## Cu2Al2Se3S in Pm
PBEsol results
static dielectric constant ε_0: 7.1

## wurtzite BAs in P63mc
PBEsol results
static dielectric constant ε_0: 9.8

## CuPS3 in P42/mnm, 4 GPa
PBEsol results
remark: doubtful
static dielectric constant ε_0: 10.6

## Bi2Na3SbTe6 in C2/m
r2SCAN results
static dielectric constant ε_0: 53.6

## β-tellurium(VI) oxide, biaxial ε_∥ = -1.6%, (10-10) plane
PBEsol results
static dielectric constant ε_0: 14.4

## SnLa2SrO6 in R3, 4 GPa
PBEsol results
static dielectric constant ε_0: 18.2

## K2Na2ZrS3Se in Cm
r2SCAN results
static dielectric constant ε_0: 5.0

## BiAgLi2Br6 in R3
r2SCAN results
static dielectric constant ε_0: 14.7

## Rh2O3(II)-type aluminium oxide
r2SCAN+D4 results
static dielectric constant ε_0: 11.4
expt.: Al2O3 (α, R-3c): static permittivity = 9.5

## ScRbTe2 in P63/mmc
PBEsol results
remark: doubtful
static dielectric constant ε_0: 16.2

## PbCO2Cl in C2/m, biaxial ε_∥ = -1%, (010) plane
r2SCAN results
static dielectric constant ε_0: 29.7

## Ag2TeI4 in I4/m
PBEsol results
static dielectric constant ε_0: 11.6

## germanium oxide (GeO2) in C2/c
r2SCAN results
static dielectric constant ε_0: 7.3
expt.: GeO2 (P42/mnm): static permittivity = 14.5 (single crystal, in the basal plane, infrared reflectance)

## ordered Sr0.5Ca0.5SnS2 in P2/m
PBEsol results
remark: doubtful
static dielectric constant ε_0: 47.0

## CaGeO3 perovskite in Pnma
r2SCAN results
static dielectric constant ε_0: 18.1
expt.: static permittivity = 25 (perovskite, approximate, decompressed high-pressure phase, infrared reflectivity)

## Al2GeTe in I-42d, +1.5% shear strain between [100] and [001]
r2SCAN results
static dielectric constant ε_0: 12.4